{"compound": "MgCu2-type GdAl2", "method": "r2SCAN+D3", "spin moment of Gd [μB]": 7.33}
{"compound": "A15 V3Sn", "space_group": "Pm-3n", "lab value": "a = 4.96 Å (X-ray diffraction)", "method": "RPBE", "lattice constant a [Å]": 5.000}
{"compound": "Ga4SnS7", "space_group": "Pc", "lab value": "a = 7.269, b = 6.361, c = 12.408 Å (293 K, X-ray diffraction, on the paper's own axes)", "method": "rVV10", "lattice constant a [Å]": 7.369, "lattice constant b [Å]": 6.430, "lattice constant c [Å]": 12.590, "cell angle β [degrees]": 106.78}
{"compound": "CsTmZnTe3", "space_group": "Cmcm", "method": "HSE06, corrected for spin-orbit coupling", "remark": "4f levels left out", "calculated band gap [eV]": 1.91}
{"compound": "cubic Rb2S", "lab value": "a = 7.65 Å (antifluorite)", "method": "hybrid DFT (HSE06)", "lattice constant a [Å]": 7.783}
{"compound": "PbCrO4", "space_group": "P21/c", "lab value": "bulk modulus 57 GPa (powder, 295 K, X-ray diffraction in a diamond cell)", "method": "vdW-DF3-opt2", "bulk modulus [GPa]": 51}
{"compound": "Sr2CdGe2OS6", "space_group": "P-421m", "method": "LAK", "energy of formation [eV/atom]": -1.45}
{"compound": "AuCl3", "space_group": "P2_1/c", "lab value": "formation enthalpy -118.4 kJ/mol (298 K)", "method": "PBE0", "energy of formation [eV/atom]": -0.31}
{"compound": "NbFeSb", "space_group": "F-43m", "method": "DFT (PBE)", "volume [Å³/atom]": 17.6}
{"compound": "alpha-quartz-type GaAsO4", "space_group": "P3_121", "lab value": "volume 13.63 Å³/atom (293 K, diffraction)", "method": "r2SCANh", "volume [Å³/atom]": 13.7}
{"compound": "α-Na2MoO4", "lab value": "volume 13.50 Å³/atom (298 K, diffraction)", "method": "SCAN", "volume [Å³/atom]": 13.1}
{"compound": "Nb5Ga3", "space_group": "I4/mcm", "lab value": "formation enthalpy -212 kJ/mol (powder, high-temperature direct synthesis calorimetry)", "method": "BEEF-vdW, with its ensemble's spread", "energy of formation [eV/atom]": -0.31}
{"compound": "hcp Ho", "lab value": "C33 79.6 GPa (single crystal), C44 25.9 GPa (hexagonal, single crystal, 298 K)", "method": "BEEF-vdW", "elastic constant C33 [GPa]": 90.5, "elastic constant C44 [GPa]": 27.5, "elastic constant C66 [GPa]": 27.9}
{"compound": "cubic GaP", "lab value": "static permittivity 11.1 (zincblende, 300 K)", "method": "r2SCAN+D4", "static permittivity": 11.3}
{"compound": "defect chalcopyrite HgIn2Te4", "space_group": "I-4", "lab value": "a = 6.186, c = 12.37 Å (defect chalcopyrite, 298 K, structure assignment marked uncertain)", "method": "SCAN", "lattice constant a [Å]": 6.301, "lattice constant c [Å]": 12.515}
{"compound": "gamma-Si3N4", "space_group": "Fd-3m", "system": "on the r2SCAN structure", "lab value": "band gap 4.8 eV (cubic spinel, powder, soft X-ray absorption and emission spectroscopy)", "method": "an optimally tuned hybrid", "calculated least direct gap [eV]": 5.44}
{"compound": "magnesiochromite (MgCr2O4)", "lab value": "MgCr2O4 (Fd-3m): optical gap 1.95 eV (nanostructure, diffuse reflectance)", "method": "vdW-DF2", "calculated band gap [eV]": 1.91}
{"compound": "crednerite CuMnO2", "lab value": "bulk modulus 116 GPa (monoclinic distorted delafossite, powder, synchrotron XRD in diamond anvil cell)", "method": "HSE06+D3, Reuss's bound, as under hydrostatic pressure", "bulk modulus [GPa]": 118}
{"compound": "CeIn3", "space_group": "Pm-3m", "method": "r2SCAN+rVV10", "cohesive energy [eV per atom]": 3.61}
{"compound": "defect chalcopyrite CdGa2S4", "method": "vdW-DF3-opt2", "energy of formation [eV/atom]": -0.72}
{"compound": "K3SbS4", "space_group": "Cmc2_1", "lab value": "volume 29.12 Å³/atom (diffraction)", "method": "HSE06+D3", "volume [Å³/atom]": 27.1}
{"compound": "cubic BaSnO3", "method": "optB86b-vdW", "energy of formation [eV/atom]": -2.41}
{"compound": "zinc-blende SiC", "lab value": "shear modulus 192 GPa (zinc blende (3C, beta), quoted earlier experiment), Young's modulus 414 GPa (polycrystal, chemically vapor-deposited), Poisson's ratio 0.19 (β), C11 395 GPa (3C, single crystal), C12 142 GPa (β, single crystal, 298 K)", "method": "optB86b-vdW", "isotropic shear modulus [GPa]": 188, "isotropic Young's modulus [GPa]": 436, "isotropic Poisson's ratio": 0.162, "elastic constant C11 [GPa]": 385, "elastic constant C12 [GPa]": 129, "elastic constant C13 [GPa]": 129}
{"compound": "La2Zr2O7", "space_group": "Fd-3m", "method": "DFT-LDA", "elastic constant C33 [GPa]": 293, "elastic constant C44 [GPa]": 97.5, "elastic constant C66 [GPa]": 97.5}